HSE06 run on Cu6MgGe in Amm2 (remark: doubtful: it includes the strain energy of another functional's geometry) finished: ΔE relative to the P4/mmm configuration = 5.177 meV/atom
r2SCAN run on AuLaTe₂ in Pc finished: mean atomic volume = 38.0 Å³ per atom
MACE-MPA-0 (machine-learned potential) run on Cu₅Mn₄Ni in P3m1 (remark: not the ground state; without LO-TO splitting) finished: ω_max(Γ) = 236 1/cm
r2SCAN run on TaVCo in P4/nbm finished: mean atomic volume = 13.9 Å³ per atom
PET-OMat-S (machine-learned potential) run on Au₄Mn₂Ni₃ in C2/m finished: ΔE_f = -0.05 eV atom⁻¹
evGW0@r²SCAN run on Cd₂Cl₆Mg in C2/m, on the lattice of MgZn2Cl6 finished: computed smallest direct gap = 6.683 eV
LAK run on HgTe in F-43m, -2% biaxial strain in the (110) plane finished: mean atomic volume = 37.1 Å³ per atom [measured: unstrained HgTe (F-43m): volume = 33.85 Å³/atom (diffraction)]
MACE-MPA-0 (machine-learned potential) run on CaH₄Ti in R-3m, on the lattice of SrTiH4 finished: K_0 = 38 GPa